First-principles data

Q: What does DFT-HSE06 give for the (001) surface of B-ditantalum pentoxide (thickness t = 8.1 Å)?
A: The computed lowest direct band-gap energy E_dir is 4.567 eV.
Measurements on bulk Ta2O5 (Amm2) find a band gap of 4.0 eV (powder, diffuse reflectance).

Q: What does HSE12s give for the (010) surface of CaYCuTe₃ (P2₁/m) (thickness t = 6.3 Å)?
A: The computed lowest direct band-gap energy E_dir is 0.954 eV.

Q: What does mBEEF give for the (010) surface of In5PAs4 (Imm2) (10.7 Å film)?
A: The computed lowest direct band-gap energy E_dir is 1.062 eV.

Task: estimate the HSE12+SOC result for the (110) surface of InGaAsSb (P222₁) (thickness t = 8.6 Å).
Answer: computed lowest direct band-gap energy E_dir 1.616 eV

Q: What does DFT-PBEsol give for the (100) surface of In5GaP6 (C2) (18.5 Å film)?
A: The computed lowest direct band-gap energy E_dir is 1.001 eV.

Task: estimate the DFT-HSE06 result for Sr₂Cu₂ZnO₂Se₂ (I4/mmm).
Answer: computed lowest direct band-gap energy E_dir 1.885 eV
As measured, it has a band gap of 2.16 eV (powder, diffuse reflectance).

Q: What does DFT-HSE06 give for the (010) surface of ordered Sc₂S₂.₅Se₀.₅ (C2/m) (thickness t = 3.7 Å)?
A: The computed lowest direct band-gap energy E_dir is 2.677 eV.

Q: What does DFT-r2SCAN give for the (110) surface of Hf₂FePtSb₂ (I-42d) (thickness t = 10.9 Å) (remark: doubtful: the gap is so narrow that the bands may be crossed or inverted)?
A: The computed lowest direct band-gap energy E_dir is 0.190 eV.

Task: estimate the HISS+SOC result for a sheet of Ge3S2I2 (C2/m) (2 layers).
Answer: computed lowest direct band-gap energy E_dir 1.792 eV

Q: What does DFT-HSE06 give for the (10-10) surface of Zn₃S₂Se (P31m) (thickness t = 5.8 Å)?
A: The computed lowest direct band-gap energy E_dir is 3.659 eV.

Q: What does PBE0@PBE give for wurtzite cadmium(II) telluride?
A: The computed lowest direct band-gap energy E_dir is 2.088 eV.
In experiments on CdTe (P63mc), the band gap is 1.47 eV (film, UV-Vis absorption).

Task: estimate the HSE12 result for SnSiGe2 (Imm2).
Answer: computed lowest direct band-gap energy E_dir 0.460 eV

Task: estimate the r²SCAN+D3(BJ)-ATM result for SrCa₅O₆ (C2/m).
Answer: computed lowest direct band-gap energy E_dir 4.352 eV

Q: What does DFT-r2SCAN give for the (001) surface of tolovkite (IrSbS) (P2₁3) (thickness t = 12.1 Å)?
A: The computed lowest direct band-gap energy E_dir is 0.655 eV.

Task: estimate the DFT-HSE06 result for AgPbSeF (P4/nmm).
Answer: computed lowest direct band-gap energy E_dir 2.394 eV

Task: estimate the HSEsol result for Mg4SeTe3 (R3m).
Answer: computed lowest direct band-gap energy E_dir 2.706 eV

Q: What does HSE03 give for full-Heusler TiFe₂Si?
A: The computed lowest direct band-gap energy E_dir is 1.887 eV.
Experimentally, TiFe2Si (full Heusler L2_1, Fm-3m) has a band gap of 0.4 eV (film, 300 K, optical absorption).

Q: What does HSEsol give for Li₄CuNCl₂ (Immm)?
A: The computed lowest direct band-gap energy E_dir is 2.375 eV.

Task: estimate the DFT-r2SCAN result for the (100) surface of In₄GaP₄Sb (Imm2) (thickness t = 4.2 Å).
Answer: computed lowest direct band-gap energy E_dir 0.744 eV

Q: What does DFT-HSE06 give for Sc₂CrH₆ (Fm-3m)?
A: The computed lowest direct band-gap energy E_dir is 1.500 eV.

Task: estimate the HSE03 result for the (100) surface of K₃InBr₄ (I4/mmm) (thickness t = 16.3 Å).
Answer: computed lowest direct band-gap energy E_dir 3.156 eV

Task: estimate the DFT-HSE06 result for the (110) surface of CaV2O6 (C2/c) (14.0 Å film).
Answer: computed lowest direct band-gap energy E_dir 4.630 eV

Q: What does HISS give for a (110) thin film of distrontium divanadate (thickness: approx. 12 Å, indexing: ordered cell, substitution: Se for outermost O)?
A: The computed lowest direct band-gap energy E_dir is 3.583 eV.

Q: What does DFT-HSE06 give for a (110) thin film of SrCaSn (about 11 Å thick, with magnesium in place of the outermost calcium)?
A: The computed lowest direct band-gap energy E_dir is 0.822 eV.